Calculated properties

compound; space group; case; method; remark; result; measured
SrMn3Cr4O12; Im-3; -; PBE+U; -; lattice parameter a 7.503 angstrom; -
HfTa2NbO8; Imm2; (100) plane strained biaxially by -0.8%; DFT-r2SCAN; -; "lattice parameter a 6.833 angstrom; lattice parameter b 6.883 angstrom; unit-cell edge length c 6.040 angstrom; crystal density 8.900 g/cc; mean nearest-neighbour (NN) spacing 2.005 angstrom; minimum first-shell distance around Nb 2.011 angstrom"; -
K3TaNb2O9; P4/mmm; -; DFT-r2SCAN; -; "lattice parameter a 3.996 angstrom; unit-cell edge length c 11.99 angstrom; crystal density 5.447 g/cc; mean nearest-neighbour (NN) spacing 2.163 angstrom"; -
Li8PbO6 (octalithium plumbate); R-3; +1.6% strain applied along the [0001] axis; DFT-PBEsol; -; "lattice parameter a 5.516 angstrom; unit-cell edge length c 15.89 angstrom; crystal density 4.267 g/cc; mean nearest-neighbour (NN) spacing 1.931 angstrom; minimum first-shell distance around O 1.877 angstrom; distance from O to its farthest first-shell neighbor 2.204 angstrom"; unstrained Li8PbO6 (R-3): a = 5.543, c = 15.63 Å (diffraction)
CoCuAl2; P4/mmm; 4 GPa; DFT-PBE; -; "lattice parameter a 2.871 angstrom; unit-cell edge length c 5.906 angstrom; crystal density 6.019 g/cc; mean nearest-neighbour (NN) spacing 2.485 angstrom; minimum first-shell distance around Co 2.458 angstrom; distance from Co to its farthest first-shell neighbor 2.458 angstrom"; -
ordered In0.6Ga0.2Al0.2N; Cm; -; DFT-PBEsol; -; "lattice parameter a 10.48 angstrom; lattice parameter b 3.012 angstrom; unit-cell edge length c 7.939 angstrom; crystal density 7.231 g/cc; mean nearest-neighbour (NN) spacing 2.067 angstrom; ∠(a, c) of the conventional cell 110.4 °"; -
Hf2SnSiO8; I-4m2; -; DFT-r2SCAN; -; "lattice parameter a 6.679 angstrom; unit-cell edge length c 6.377 angstrom; crystal density 7.377 g/cc; mean nearest-neighbour (NN) spacing 1.834 angstrom; minimum first-shell distance around Sn 1.912 angstrom; distance from Sn to its farthest first-shell neighbor 1.912 angstrom"; -
ordered Ga0.25Al0.75P0.75As0.25; R3m; +2.4% strain applied along the [0001] axis; DFT (LDA); -; "lattice parameter a 3.857 angstrom; unit-cell edge length c 38.91 angstrom; crystal density 3.165 g/cc; mean nearest-neighbour (NN) spacing 2.376 angstrom; minimum first-shell distance around Al 2.370 angstrom; distance from Al to its farthest first-shell neighbor 2.472 angstrom"; -
BeCdNF; P3m1; 5 GPa; DFT-PBEsol; doubtful; "lattice parameter a 3.373 angstrom; F-site bond length averaged over the 3 nearest neighbours 2.056 angstrom"; -
PtAu; P4/mmm; -0.5% biaxial strain in the (110) plane; DFT-PBEsol; -; "lattice parameter a 2.817 angstrom; unit-cell edge length c 4.012 angstrom; crystal density 20.46 g/cc; mean nearest-neighbour (NN) spacing 2.817 angstrom; minimum first-shell distance around Au 2.817 angstrom; distance from Au to its farthest first-shell neighbor 2.836 angstrom"; -
ordered Hf0.5Zr0.5Si; Pmn2_1; -; DFT-PBEsol; -; "lattice parameter a 3.767 angstrom; lattice parameter b 6.882 angstrom; unit-cell edge length c 5.238 angstrom; crystal density 7.968 g/cc; mean nearest-neighbour (NN) spacing 2.578 angstrom"; -
RbYS2; R-3m; -; DFT-PBE; -; "lattice parameter a 4.080 angstrom; unit-cell edge length c 23.03 angstrom; crystal density 3.579 g/cc; mean nearest-neighbour (NN) spacing 2.918 angstrom; minimum first-shell distance around S 2.777 angstrom; distance from S to its farthest first-shell neighbor 2.777 angstrom"; a = 4.044 Å (X-ray diffraction)